Calculated properties

MACE-MPA-0 (machine-learned potential) predicts that MgPb2SnSe2S2 (#11) (superlattice with a 2 + 2 repeat) has a shear modulus (Hill average) of 20.45 GPa, a Young's modulus (Hill average) of 52.92 GPa, a Poisson's ratio (Hill average) of 0.294, a longitudinal speed of sound in a polycrystal of 3.351 km/s, a transverse speed of sound in a polycrystal of 1.809 km/s and an elastic Debye temperature of 203.2 K.

GGA-PBEsol predicts that CuAu-ordered CuInS2 (#115) has a shear modulus (Hill average) of 26.50 GPa, a Young's modulus (Hill average) of 71.29 GPa, an elastic constant C11 of 124.4 GPa, an elastic constant C12 of 41.57 GPa, an elastic constant C13 of 65.08 GPa and an elastic constant C33 of 97.31 GPa.

Stillinger-Weber (force field) gives zinc-blende HgS a shear modulus (Hill average) of 24.21 GPa, a Young's modulus (Hill average) of 64.98 GPa, an elastic constant C11 of 92.76 GPa, an elastic constant C12 of 56.49 GPa, an elastic constant C44 of 29.37 GPa and a Poisson's ratio (Hill average) of 0.342. As measured, HgS (F-43m) has a C11 of 81.3 GPa (β, 300 K), a C12 of 62.2 GPa (cubic) and a C44 of 26.4 GPa (β, 300 K).

SevenNet-l3i5 (machine-learned potential) predicts that ScHf2P (#63) has a shear modulus (Hill average) of 36.58 GPa, a Young's modulus (Hill average) of 99.00 GPa, a highest zone-centre vibration of the computed cell of 307.9 cm⁻¹, a Poisson's ratio (Hill average) of 0.353, a longitudinal speed of sound in a polycrystal of 4.199 km/s and a transverse speed of sound in a polycrystal of 2.000 km/s.

MACE-MPA-0 (machine-learned potential) gives Cu2AlGaO4 (#187) (superlattice with a 2 + 2 repeat) a shear modulus (Hill average) of 63.99 GPa, a Young's modulus (Hill average) of 168.2 GPa, a Poisson's ratio (Hill average) of 0.314, a longitudinal speed of sound in a polycrystal of 6.552 km/s, a transverse speed of sound in a polycrystal of 3.411 km/s and an elastic Debye temperature of 513.1 K.

DFT-LDA predicts that NbCoSi (#216) has a shear modulus (Hill average) of 119.4 GPa, a Young's modulus (Hill average) of 303.3 GPa, an elastic constant C11 of 382.1 GPa, an elastic constant C12 of 139.3 GPa, an elastic constant C44 of 118.0 GPa and a Poisson's ratio (Hill average) of 0.270.

PET-OMat-S (machine-learned potential) predicts that Fe4InGa (#164) (superlattice with a 1 + 1 repeat) has a shear modulus (Hill average) of 51.27 GPa, a Young's modulus (Hill average) of 135.5 GPa, an elastic constant C11 of 237.2 GPa, an elastic constant C12 of 82.65 GPa, an elastic constant C13 of 68.19 GPa and an elastic constant C33 of 228.6 GPa.

PBEsol0 gives rock-salt ZnO a shear modulus (Hill average) of 82.35 GPa, an elastic constant C44 of 98.97 GPa, a Poisson's ratio (Hill average) of 0.293, a longitudinal speed of sound in a polycrystal of 6.298 km/s, a transverse speed of sound in a polycrystal of 3.407 km/s and an elastic Debye temperature of 534.0 K. Experiment gives ZnO (P63mc) a longitudinal speed of sound of 6.33 km/s, a transverse speed of sound of 2.84 km/s (Voigt-Reuss-Hill average of measured elastic constants) and a Debye temperature of 416 K. Experiment gives ZnO (wurtzite, P63mc) a shear modulus of 46.3 GPa (single crystal, 298 K, Hill average from single-crystal constants, ultrasonic pulse) and a Poisson's ratio of 0.357 (single crystal, 293 K, Hill average from single-crystal constants, ultrasonic pulse).

MACE-MPA-0 (machine-learned potential) predicts that LaGdTa2O8 (P-1) (2 + 2 superlattice) has a shear modulus (Hill average) of 57.93 GPa, a Young's modulus (Hill average) of 151.1 GPa, a Poisson's ratio (Hill average) of 0.304, a longitudinal speed of sound in a polycrystal of 5.065 km/s, a transverse speed of sound in a polycrystal of 2.687 km/s and an elastic Debye temperature of 375.0 K.

SevenNet-0 (machine-learned potential) predicts that LiCoIrSi (R-3m) (2 + 2 superlattice) has a shear modulus (Hill average) of 58.67 GPa, a Young's modulus (Hill average) of 158.9 GPa, a Poisson's ratio (Hill average) of 0.355, a longitudinal speed of sound in a polycrystal of 5.040 km/s, a transverse speed of sound in a polycrystal of 2.392 km/s and an elastic Debye temperature of 354.1 K.

PET-OMat-S (machine-learned potential) predicts that Ti2Pd2SiGe (#11) (superlattice with a 2 + 2 repeat) has a shear modulus (Hill average) of 69.54 GPa, a Young's modulus (Hill average) of 181.7 GPa, a highest zone-centre vibration of the computed cell of 382.5 cm⁻¹, a Poisson's ratio (Hill average) of 0.306, a longitudinal speed of sound in a polycrystal of 5.813 km/s and a transverse speed of sound in a polycrystal of 3.071 km/s.

MACE-MPA-0 (machine-learned potential) gives HoOH (#216) a shear modulus (Hill average) of 71.94 GPa, a Young's modulus (Hill average) of 184.1 GPa, an elastic constant C11 of 235.1 GPa, an elastic constant C12 of 90.97 GPa, an elastic constant C44 of 71.86 GPa and a Poisson's ratio (Hill average) of 0.279.